Simulation summary

formula & space group & system & expt. & theory & average volume per atom [Å³/atom] \\
\hline
ordered Sn$_{0.25}$Si$_{0.375}$Ge$_{0.375}$ & Pm & 1 + 1 superlattice & - & GFN1-xTB (tight binding) & 25.1 \\
cubic SrTiO$_3$ & Pm$\bar{3}$m & - & volume 11.91 Å³/atom (diffraction) & PBEsol & 11.9 \\
HfSnO$_4$ & P2$_1$/c & - & - & r2SCAN & 12.3 \\
Cd2PCl & P3m1 & - & - & PBE & 29.8 \\
CdHgSe2 & P3m1 & 1 + 1 superlattice & - & PET-OMAD-S+D3(BJ) (machine-learned potential) & 27.6 \\
CoCuAs$_4$ & P$\bar{1}$ & - & - & PBE & 17.7 \\
PdPtSi2 & Pmn21 & 2 + 2 superlattice & - & PBEsol & 14.7 \\
Ti4CN & I-4m2 & - & - & AM05 & 12.7 \\
MnP-type PdSi & Pnma & - & volume 14.65 Å³/atom (diffraction) & PET-OMAD-S (machine-learned potential) & 14.5 \\
SnGeSi6 & P3m1 & 2 + 2 superlattice & - & PET-MAD-S 1.6 (machine-learned potential) & 22.1 \\
AgPt & P4/mmm & 1 + 1 superlattice & - & PET-OMat-S (machine-learned potential) & 16.5 \\
cubic BaF$_2$ & Fm$\bar{3}$m & - & volume 19.86 Å³/atom (diffraction) & PET-MAD-S 1.6+D3(BJ) (machine-learned potential) & 19.6 \\